DFT results

LaScZrIr2 [I-4m2, tetragonal]; r2SCAN; average volume per atom: 22.4 A^3/atom
Y3BBi [Cmmm, orthorhombic]; r²SCAN+rVV10; average volume per atom: 25.7 A^3/atom
FeRh5 [C2/m, monoclinic]; r2SCAN; average volume per atom: 13.6 A^3/atom
Y2ScP3 [P-3m1, trigonal]; r2SCAN; average volume per atom: 21.5 A^3/atom
Sr2Rh5B4 [Fmmm]; r2SCAN; average volume per atom: 14.3 A^3/atom; vs observed: volume 14.64 Å³/atom (diffraction)
Na2Ag2ThTe4 [C2/m, monoclinic]; r²SCAN+rVV10; average volume per atom: 29.4 A^3/atom
HfZrTiNi2Pd2As4 [Pm, monoclinic]; r2SCAN; average volume per atom: 16.5 A^3/atom
RbPaPo3 [P63/mmc]; r²SCAN+rVV10; average volume per atom: 43.2 A^3/atom
NaTl3In4I8 [R-3m, rhombohedral]; r²SCAN+rVV10; average volume per atom: 40.5 A^3/atom
CrIrAl5 [P4/mmm, tetragonal]; r2SCAN; average volume per atom: 15.9 A^3/atom
C16H12Cl2O4 [P-1, triclinic]; r²SCAN+rVV10; average volume per atom: 10.5 A^3/atom
Ti4ZnAl11 [P4mm]; r2SCAN; average volume per atom: 15.5 A^3/atom
CaLa14Mg [P4/mmm, tetragonal]; r2SCAN; average volume per atom: 37.9 A^3/atom
TlCaScCl6 [P-31c, trigonal]; r²SCAN+rVV10; average volume per atom: 29.6 A^3/atom
Y2PtSe [R-3m]; r2SCAN; average volume per atom: 24.5 A^3/atom
KSrFeBr5 [C2/c, monoclinic]; r²SCAN+U+rVV10; average volume per atom: 35.6 A^3/atom